Computed values

GGA-PBEsol gives a substitutional Pt impurity at the Ni site (Pt(Ni)) in NiAlS2 (I-42d) (x_Pt = 25%) a density of electronic states g(E) within roughly 0.4 eV on either side of the Fermi level of 0.529 states/eV per atom, a spin polarisation of the electronic states near the Fermi level of -18.47 %, a total spin moment per cell of 1.692 μ_B and a largest single-site spin moment (m_max) of 0.510 μ_B. r²SCAN+rVV10 predicts that a substitutional Au impurity at the Mn site (Au(Mn)) in L21 MnCo2Si (1 of 8 replaced) has a ΔE_sub of 2.86 eV. r²SCAN predicts that the clinopyroxene CaFeGe2O6 (001) surface (5.2 Å thick film) has an ionization potential of 5.16 eV. r²SCAN+rVV10 predicts that Hf4FeSi (P4/mcc) has a density of electronic states g(E) within roughly 0.4 eV on either side of the Fermi level of 0.932 states/eV per atom. r²SCAN gives In substituting for Ga in Mn2ZnGa (P4/mmm) (1 in 8) a cell length a of 3.962 angstrom, a unit-cell parameter c of 3.651 angstrom, a doped-site bond distance d_avg, averaged over the 12 nearest neighbours of 2.781 angstrom and a relative change in volume per atom of 4.763 %. PET-OMat-S (machine-learned potential) gives PdAuNiSn2 (P3m1) a formation energy per atom of -0.25 eV atom⁻¹. r²SCAN predicts that In2AlP2Sb (Cm) has a cell length a of 7.344 angstrom, a b-axis length of 12.58 angstrom and a unit-cell parameter c of 4.241 angstrom. r²SCAN predicts that a substitutional Nb impurity at the vanadium site (Nb(V)) in a sheet of VSe5 (1 of 6 replaced) has a cell length a of 3.580 angstrom, a b-axis length of 12.12 angstrom, a thickness d from the bottommost to the topmost atom of 4.911 angstrom, a doped-site bond distance d_avg, averaged over the 8 nearest neighbours of 2.682 angstrom and a change in the in-plane area per atom of 0.426 %. HSE06 predicts that MgO2 (Pa-3) has a computed largest eigenvalue gap in the neighborhood of the Fermi level of 6.300 eV and a computed gap between the highest occupied and lowest unoccupied levels of 6.300 eV. Experiment gives MgO2 (Pa-3) an optical gap of 4.41 eV (nanostructure, UV-Vis absorption). GGA-PBEsol predicts that the Cs2TaBr2I4 (110) surface (C2/m) (19.3 Å thick film) has a density of electronic states g(E) within roughly 0.2 eV on either side of the Fermi level of 1.000 states/eV per atom. r²SCAN predicts that the Mg6Pd2Zn (11-20) surface (P-3m1) (6.9 Å thick film) has an electron work function of 3.91 eV. GGA-PBEsol predicts that a (10-10) film of Sr2Ag6Sn (about 10 Å thick (on the ordered crystal's own axes), with Au for the outermost Ag) has a ⟨dNN⟩ of 2.859 angstrom, a thickness d from the bottommost to the topmost atom of 8.806 angstrom and a shortest interatomic distance between a substituted site and the remainder of the film of 2.750 angstrom.